DFT results

[DFT-LDA] Ge2O6Sn (C222, orthorhombic): average volume per atom = 17.9 Å³ per atom
[DFT (PBE)] GeMoSi7W3 (I4mm, tetragonal), ε_biax = +1.5% in the (110) plane: electronic density of states near the Fermi level (within about 0.4 eV) = 0.175 states/eV per atom, total energy per atom referenced to zero strain = 8.740 meV/atom, mean in-plane stress σ∥ (positive = tensile) = 6.830 GPa
[HSE06@PBE] Al5As6Ga (Cm, monoclinic): computed minimum direct energy gap = 1.768 eV
[DFT (PBE)] GeSiCSn (R3m): formation energy from the elements = 0.37 eV/atom
[DFT (PBE)] TiNbN2 (Fd-3m): incompressibility = 293 GPa
[DFT (PBE)] InGaN2 (P-4m2), -2% biaxial strain in the (001) plane: total energy per atom referenced to zero strain = 6.660 meV/atom, mean in-plane stress σ∥ (positive = tensile) = -3.911 GPa
[PBE+D3(BJ)] As2Se3 (C2/m): average volume per atom = 22.9 Å³ per atom [expt.: volume = 23.13 Å³/atom (diffraction)]
[DFT (PBEsol)] Al4CoPtRu2 (Cmmm, orthorhombic): total magnetic moment per atom = 0.02 μ_B/atom